Within r2SCAN+rVV10, trigonal titania (space group P-3m1) is found to have a calculated E_gap of 2.94 eV. Experimentally, TiO2 (phase not stated) has a band gap of 3.0 eV (bulk).
Within DFT (r2SCAN), KCuCdS2 (space group Cmme) is found to have a highest Gamma-point phonon wavenumber of the calculated cell of 405.4 cm⁻¹.
Within DFT (r2SCAN), tetragonal LaWN2 (space group P4/mmm) is found to have an in-plane ρλ product of 9.350 10⁻¹⁶ Ω m² and an out-of-plane (c-axis) ρλ product of 23.76 10⁻¹⁶ Ω m².
Ca5Te3SSe (space group Cm) was studied in hybrid DFT (HSE06), where its calculated E_gap equals 2.30 eV.
Within PBE0@PBE, SiSn (space group P63mc) (at 2 GPa) is found to have a calculated minimum direct band gap of 1.446 eV.
Within DFT (r2SCAN), tetragonal silicon dioxide (space group I-42d) (remark: without LO-TO splitting) is found to have a highest-frequency Γ mode without LO–TO splitting of 1131 cm⁻¹. When SiO2 (rutile (stishovite), P42/mnm) is measured, the highest zone-centre phonon is 967 cm⁻¹ (Raman scattering).
tetragonal Ca2GaSn (space group P4/mmm) was studied in DFT (LDA), where its mean atomic volume equals 24.7 A^3/atom.
Within hybrid DFT (HSE06), tetragonal MgAg2Cu (space group I4/mmm) (+1.2% biaxial strain in the (110) plane) is found to have a calculated E_gap of 0.00 eV.